formula; space group; theory; remark; atomic volume [Å³ per atom]; experiment
B5P2AsSb2; C2; PET-MAD-S 1.6 (machine-learned potential); -; 14.3; -
NiSn; P6/mmm; r²SCAN+rVV10; -; 16.8; NiSn (P63/mmc): volume = 18.18 Å³/atom (diffraction)
ReO3-type scandium(III) fluoride; -; DFT (LDA); -; 15.6; volume = 16.15 Å³/atom (300 K, diffraction)
Y5GaGe3; Cm; DFT-PBEsol; -; 23.2; -
Li3AgGa2Al3; P-62m; BEEF-vdW; -; 16.4; -
CsRb4Br5; I4/mmm; DFT-r2SCAN; -; 43.2; -
La3PdSn3Ge2; P-62m; DFT-PBEsol; -; 24.6; -
Ti2Ge; I4/mcm; MACE-MPA-0 (machine-learned potential); -; 16.0; -
Na6H2Cl3F; Cm; DFT-PBEsol; -; 17.9; -
trivanadium tetrasulfide; C2/m; DFT-r2SCAN; not the ground state; 15.6; volume = 15.62 Å³/atom (diffraction)
bcc indium metal; -; DFT-PBEsol; -; 25.9; In (I4/mmm): volume = 25.49 Å³/atom (diffraction)
IrPdGe; P4/nmm; DFT-PBEsol; -; 15.4; -
ZnLuGaSeTe3; P1; DFT-HSE06; -; 32.8; -
Al4SnSiSe2; I-4; DFT-r2SCAN; -; 25.1; -
Zr2ZnIn; Pmmm; WC; -; 19.7; -
CdHgZn2Te4; I-4; r²SCAN0; -; 31.4; -
SrCa3Au2P2; Cm; DFT-HSE06; -; 28.8; -
LaYSc2Zn2In2; P-4m2; PET-OMat-S (machine-learned potential); -; 24.2; -
Ag12InAu3; Fmm2; DFT-PBEsol; -; 17.0; -
Ti2CoGa; P4/mmm; DFT-r2SCAN; -; 14.2; -
alpha-cristobalite beryllium difluoride; -; SevenNet-l3i5+D3(BJ) (machine-learned potential); -; 11.4; BeF2 (P6222): volume = 12.43 Å³/atom (diffraction)
Ti6CrMn2Ir3; Cmmm; DFT-r2SCAN; -; 14.0; -
PdCoSb4; P2_1/c; MACE-MPA-0 (machine-learned potential); -; 21.8; -
Ni5Al; P-62m; DFT-PBEsol; -; 10.7; -
DyAgCu3Au; Cm; DFT-r2SCAN; -; 16.1; -
Ag2CdGeSTe3; Ama2; DFT-PBEsol; -; 28.7; -
ordered MgSe0.5Te0.5; P4/mmm; mBEEF; -; 23.3; -
In4AlP2Sb3; C2; PET-MAD-S 1.6 (machine-learned potential); -; 29.6; -
CaRhFeAs2; F222; SevenNet-l3i5 (machine-learned potential); -; 17.5; -
La2Ir2RhHg; C2/m; HSE12s; -; 20.0; -
Sc2TiAs3; I4/mmm; SevenNet-0 (machine-learned potential); -; 19.4; -
InAl4AsSb4; R3m; DFT-HSE06; -; 29.1; -